Computed values

tetragonal Pt<sub>2</sub>Si, biaxially strained by +1.5% in the (001) plane / r²SCAN / min. optical phonon freq. at Γ (imag. as negative) 142.8 cm-1
Li [#225] / LDA / density of states within about 0.2 eV of the Fermi energy 0.505 states/eV per atom / mean Fermi speed 7.812 10⁵ m/s / Drude ħω_p (rms average over x, y and z) 6.578 eV / direction-averaged resistivity scaling figure of merit (ρ<sub>0λ</sub>) 9.416 10⁻¹⁶ Ω m²; vs experiment: Li (Im-3m): plasma energy = 6.4 eV (by fitting optical data)
fcc Ti, P = 4 GPa / r²SCAN / mean atomic volume 17 A^3/atom; vs experiment: Ti (P63/mmc) at ambient pressure: volume = 17.64 Å³/atom (diffraction)
ordered Zn<sub>0.25</sub>Cd<sub>0.75</sub>S [#215] / HSE06@PBE / theoretical bandgap energy 2.3 eV
hexagonal Na<sub>3</sub>Sb [#194], biaxially strained by +1% in the (0001) plane / PBE+D3(BJ) / directionally averaged hole effective mass (harmonic mean) 0.193 m0
anatase TiO<sub>2</sub> [#141], biaxially strained by +3% in the (110) plane / PET-MAD-S 1.6 (machine-learned potential) / mean atomic volume 12 A^3/atom; vs experiment: unstrained TiO2 (I41/amd): volume = 11.17 Å³/atom (diffraction)
AuCu3-type ScIn<sub>3</sub> / vdW-DF-C09 / mean atomic volume 22 A^3/atom; vs experiment: volume = 22.18 Å³/atom (diffraction)
CaCN2 [R-3m], at 20 GPa / PBEsol (remark: without LO-TO splitting) / highest-frequency Γ mode without LO–TO splitting 2197 cm-1; vs experiment: CaCN2 (R-3m) at ambient pressure: highest zone-centre phonon = 2031 cm⁻¹ (powder, IR absorption)
NaTl-type LiAl, -1% [110] uniaxial strain / PET-OMat-S (machine-learned potential) / mean atomic volume 16 A^3/atom
ScTiRu<sub>2</sub> [#123] / PBE / density of states within about 0.4 eV of the Fermi energy 0.527 states/eV per atom
ZnSiN<sub>2</sub> [#156] / PET-OMat-S (machine-learned potential) / c<sub>44</sub> 72.77 GPa / Poisson's ratio (Voigt–Reuss–Hill average) 0.265 / polycrystalline longitudinal sound velocity 7.754 km s⁻¹ / S-wave velocity of the polycrystalline material 4.383 km s⁻¹ / elastic-constant Debye temperature T<sub>D</sub> 657.2 K
YPd2In [Fm-3m] / PET-OMAD-S (machine-learned potential) / mean atomic volume 19 A^3/atom